C15 Laves phase TaV<sub>2</sub>; TM; density of states within about 0.4 eV of the Fermi level: 1.418 states/eV per atom
Mo<sub>3</sub>Nb<sub>2</sub>W<sub>6</sub>(110) surface in C2/m, monoclinic, 13.2 Å thick layer; PET-OMAD-S (machine-learned potential); surface energy: 3.3 J/m2
Cu<sub>3</sub>TaZn<sub>2</sub> in P4/mmm, tetragonal, Ti<sub>Ta</sub>, site fraction 1/4; vdW-DF3-opt2; density of states within about 0.4 eV of the Fermi level: 0.453 states/eV per atom
La<sub>3</sub>MgY<sub>2</sub> in P4/mmm, tetragonal; HSE06 (remark: doubtful: it includes the strain energy of another functional's geometry); formation energy: 0.0 eV/atom
ordered Ge<sub>1.5</sub>Sn<sub>1.5</sub>Pb in C2, monoclinic; r²SCAN; density of states within about 0.4 eV of the Fermi level: 0.128 states/eV per atom
AuPd<sub>2</sub>Zn, (110) surface slab, thickness ≈ 9 Å, Ag substituted for the outermost Au; r²SCAN; calculated band gap: 0.0 eV
IrMg<sub>2</sub>Si<sub>2</sub>(100) surface in P4/mbm, tetragonal, 12.4 Å thick layer; MS1; work function: 4.1 eV
chalcopyrite AgAlSe<sub>2</sub>; HSE06; calculated widest gap near the Fermi level: 2.302 eV; calculated gap between filled and empty levels: 2.302 eV; vs experiment: band gap 2.5 eV
AlCoCu<sub>2</sub>Ti in Cmcm, orthorhombic; PBEsol; net magnetic moment: 0.1 μB/atom
AgCdInS<sub>3</sub> in Cm, monoclinic; HISS; calculated band gap: 1.7 eV
ordered Ba<sub>0.75</sub>Sr<sub>0.25</sub>(001) surface in Cmcm, orthorhombic, 3.4 Å thick layer; r²SCAN; density of states within about 0.2 eV of the Fermi level: 2.680 states/eV per atom
KPbF2Br in Cmcm, (100) surface, 11.9 Å film; HSE06; mean distance to the nearest neighbour: 2.576 Å; distance between the film's outermost nuclei: 12.19 Å; shortest distance between two atoms: 2.243 Å
AlPt<sub>3</sub> in I4/mcm, tetragonal, Ni<sub>Al</sub>, 25% Ni doping; PBEsol+DMFT; largest lasting moment of a d shell in the paramagnet: 0.617 μB; largest instantaneous moment of a d shell: 1.091 μB
LiNaO<sub>4</sub>Se(100) surface in I-4, tetragonal, 7.9 Å thick layer; HSEsol; calculated band gap: 5.9 eV
Nb6CrGa2 in P31m, Cd substituting for Ga, 1 in 6; HSE06; substitution energy: 2.2 eV
NaIn2GaI4 in P2/m, neutral Na vacancy, 32-atom cell; PBEsol; mean outward shift of the defect site's first shell of neighbours: 0.041 Å; largest shift of a host atom: 0.077 Å
In2AlF6 in C2/m; r²SCAN; formation energy: -3.0 eV/atom
MgPb<sub>2</sub>S<sub>4</sub>Sn in P-1, triclinic, Bi<sub>Mg</sub>, site fraction 1/4; PET-MAD-S 1.6 (machine-learned potential); substitution energy: 2.8 eV
CrMg<sub>2</sub>N<sub>4</sub>Sr in Pmn2<sub>1</sub>, orthorhombic, O<sub>N</sub> (site 1 of 3), site fraction 1/16; r²SCAN; net spin moment of the cell: 1 μB; largest spin moment on one atom: 0.837 μB
Ba<sub>3</sub>FeO<sub>8</sub>Ru in R3m, rhombohedral; WC (remark: doubtful: it includes the strain energy of another functional's geometry); formation energy: -2.0 eV/atom
La<sub>2</sub>MgMnO<sub>6</sub> in R-3, rhombohedral, Ca<sub>Mg</sub>, site fraction 1/4; r2SCAN+rVV10; substitution energy: 0.6 eV
CaO in P63/mmc, N substituting for O, 1 in 16; r2SCAN50; calculated gap between filled and empty levels: 6.238 eV; net spin moment of the cell: 1 μB; largest spin moment on one atom: 0.582 μB
MoSSe in Pmmn, orthorhombic, nanosheet, 4L; r2SCAN+D3(BJ); electron affinity: 4.3 eV
PdV in P4/mmm, tetragonal; r²SCAN; elastic Debye temperature: 449.9 K
PtPS in P213; r2SCAN+SOC; density of states within about 0.4 eV of the Fermi level: 0.467 states/eV per atom
vacancy-ordered double perovskite Cs2TeCl6 in Fm-3m; r²SCAN; lattice constant a: 10.54 Å; vs experiment: a = 10.47 Å (K2PtCl6 type (J1_1))
Ga4NP2As in Cm, (010) surface, 3.7 Å film; r2SCAN+D4; electron affinity: 3.3 eV
B<sub>2</sub>Pd<sub>13</sub> in P-1, triclinic, Cd<sub>Pd</sub> (site 6 of 7), site fraction 1/26; r²SCAN; density of states within about 0.4 eV of the Fermi level: 0.728 states/eV per atom
AuCuHfTi(110) surface in P4mm, tetragonal, 6.9 Å thick layer; PBEsol; work function: 4.3 eV
A15 V3Ge in Pm-3n, Cr substituting for V, 1 in 24; BEEF-vdW; density of states within about 0.4 eV of the Fermi level: 1.271 states/eV per atom
α-NbPd<sub>3</sub>, Zr<sub>Pd</sub> (site 1 of 2), site fraction 1/27; HSE06; substitution energy: 0.8 eV
AlSr in Cmcm, orthorhombic; r²SCAN; density of states within about 0.4 eV of the Fermi level: 0.704 states/eV per atom